DFT results

Co2ZrSi (space group Fm-3m)
functional: r2SCAN meta-GGA
lowest energy change on exchanging the positions of two dissimilar atoms: 3.01 eV

ScHf3S6 (10-1) surface (space group C2/m)
functional: r2SCAN+rVV10
electron work function: 4.0 eV

ScTiNi2Sn2 (space group R3m)
functional: r2SCAN meta-GGA
formation energy per atom: -0.6 eV/atom

BiGe3Te6 (001) surface (space group P-1)
functional: r2SCAN+rVV10
valence band maximum below the vacuum level: 5.0 eV

Cd3ZnSe4 (space group P-43m)
functional: HSE06 hybrid DFT
calculated E_gap: 1.6 eV

Li6Ba2Mg (010) surface (space group C2/m)
functional: r2SCAN+rVV10
surface energy per unit area: 0.5 J m-2

Ba3Pt4Bi4 (110) surface (space group Immm)
functional: r2SCAN meta-GGA
electron work function: 3.6 eV

Sc8HfN6 (space group R-3)
functional: r2SCAN+rVV10
elongation of the Wulff shape: 1
degree of flatness of the equilibrium particle shape: 1.133
area-averaged γ of the equilibrium crystal shape (ECS): 1.64 J m-2
nanoparticle formation energy (size 5 nm): -1.591 eV/atom

AgMg2InTe4 (space group I-42m)
functional: HSE06 hybrid DFT
calculated Eg (direct): 2.05 eV

Hf3CBi (space group Cmcm)
functional: r2SCAN meta-GGA
crystal density: 13.35 g/cm^3
decomposition energy (negative if stable): 0 meV atom⁻¹
atomization energy per atom: 6.38 eV/atom
DOS at the Fermi level: 0.41 per eV per atom

CuPSe (011) surface (space group Pnma)
functional: DFT (PBEsol)
electron work function: 5.2 eV

HfZr5C6 (space group C2/m), S_i defect
functional: r2SCAN meta-GGA
remark: with one C atom pushed out of its site, with the framework broken
binding energy of a single interstitial S atom: -1.65 eV

InAl2As3 (space group Cc)
functional: G0W0 from r2SCAN
bandgap calculated with G0W0: 2.26 eV

Cu2HgSiS4 (space group Pmn21)
functional: HSE06 hybrid DFT
calculated Eg (direct): 1.64 eV

alpha-Ti (space group P63/mmc)
functional: r2SCAN, at 300 K with vibrations
vibrationally corrected r²SCAN volume at room temperature: 17.44 Å^3/atom
experimental value: volume 17.64 Å³/atom (diffraction)

brannerite-type ZnV2O6
functional: r2SCAN+U
crystal density: 4.37 g/cm^3
decomposition energy (negative if stable): 5 meV atom⁻¹
experimental value: ZnV2O6 (C2): density 4350 kg/m³, or 4.35 g/cm³